TiS (titanium(II) sulfide) (P6₃/mmc, #194), (112̄0)-oriented surface, 4.8 Å thick film
functional: mBEEF
work function: 3.83 eV

In₄GaBP₆ (Cm, #8)
functional: PBEsol
formation energy: -0.10 eV atom⁻¹

Al₆Pd₄Ca (P6̄m2, #187), neutral native aluminum interstitial, 33-atom supercell, elemental reference states
functional: PBEsol
defect formation energy: 1.23 eV

M'-type gadolinium tantalate, scandium substitutional on gadolinium, 1 out of 4
functional: PBEsol
a: 5.087 angstrom
b-axis length: 5.491 angstrom
cell length c: 5.262 angstrom
average distance from the impurity site to the 8 nearest atoms: 2.327 angstrom
change in cell volume per atom: -2.052 %

MnGe (P6/mmm), (10-10) surface, 15.9 Å film
functional: optB86b-vdW
work function: 4.53 eV

(112̄0)-oriented ZrHf₂SiC₄ surface (P3m1, #156), 5.2 Å thick film
functional: PBEsol
theoretical smallest direct gap: 0.522 eV

InZr₄MgC₂ (P6̄m2, #187), neutral indium monovacancy, supercell size: 32 atoms
functional: MVS
electronic density of states near the Fermi level (within about 0.4 eV): 0.520 states/eV per atom

AgCaGe₂ (P2₁/m, #11)
functional: vdW-DF2
electronic density of states near the Fermi level (within about 0.2 eV): 0.267 states/eV per atom

Ag₄ScSr₂Ge₃ (P4̄m2, #115)
functional: r2SCAN
mean atomic volume: 22.3 Å3/atom

Al₃NiRh₂ (P4/mmm, #123), neutral aluminum monovacancy (8-fold site), supercell size: 24 atoms
functional: r2SCAN
average outward relaxation of the first-neighbor shell around the defect: -0.011 angstrom
largest atomic shift in the host crystal: 0.084 angstrom

Sc₄AsS₄ (I4/m, #87), gallium substitutional on arsenic, 1 out of 4
functional: PET-MAD-S 1.6 (machine-learned potential)
substitution energy E_sub: 2.53 eV

Al₄B₃P₃As₄ (R3m, #160), neutral arsenic monovacancy (site 3 of 4), supercell size: 56 atoms
functional: r2SCAN
largest atomic shift in the host crystal: 0.294 angstrom

La2CoAlO6 (R-3), (11-20) surface, 5.4 Å film
functional: BLYP
magnetic moment: 0.20 Bohr magnetons per atom

PbAlCa₄Ba₂ (P1̄, #2)
functional: SOGGA11
electronic density of states near the Fermi level (within about 0.4 eV): 0.736 states/eV per atom

(001)-oriented Pd₅Ti₂ surface (C2/c, #15), 7.1 Å thick film
functional: r2SCAN
specific surface energy: 1.83 J m-2

SnS (P212121), (001) surface, 13.9 Å film
functional: HISS
theoretical smallest direct gap: 1.851 eV
experiment: bulk SnS (alpha-SnS, orthorhombic Pnma): smallest direct gap = 1.3 eV (single crystal, 300 K, spectroscopic ellipsometry)

Ni₂SbTe₃ (P3̄m1, #164), gallium substitutional on nickel (next to 6 Te), 1 out of 12
functional: PBEsol+DMFT
maximum PM-phase persistent d-shell moment: 0.107 μB
maximum equal-time d-shell moment: 1.007 μB

(110)-oriented MoTi₅ surface (P1̄, #2), 10.5 Å thick film
functional: PBEsol
specific surface energy: 2.41 J m-2

MoZrS₄ (P3̄m1, #164), neutral sulfur monovacancy (site 3 of 4), supercell size: 48 atoms
functional: r²SCAN+rVV10
electronic density of states near the Fermi level (within about 0.4 eV): 0.304 states/eV per atom

Al₂Ga₃BAs₆ (C2, #5)
functional: r2SCAN
a: 5.521 angstrom
b-axis length: 16.59 angstrom
cell length c: 5.526 angstrom

SnTe₂ (tin ditelluride) (Pa3̄, #205), iodine substitutional on tellurium, 1 out of 16
functional: r2SCAN
remark: doubtful: the average over energy may be far from the value at the Fermi level itself, and can even change the other way
electronic density of states near the Fermi level (within about 0.4 eV): 0.233 states/eV per atom

Ga₂PdBa₂, (001) thin film, slab thickness of about 11 Å, surface indexed in the ordered cell
functional: r2SCAN
electronic density of states near the Fermi level (within about 0.2 eV): 0.753 states/eV per atom

AgIrMo₅Ti (Pmm2, #25), neutral silver monovacancy, 32-atom supercell, elemental reference states
functional: r²SCAN+SOC
remark: doubtful: it includes the strain energy of another functional's geometry
defect formation energy: 1.48 eV

(112̄0)-oriented Mg₅CaP₄ surface (P3̄m1, #164), 8.4 Å thick film
functional: BEEF-vdW
specific surface energy: 0.94 J m-2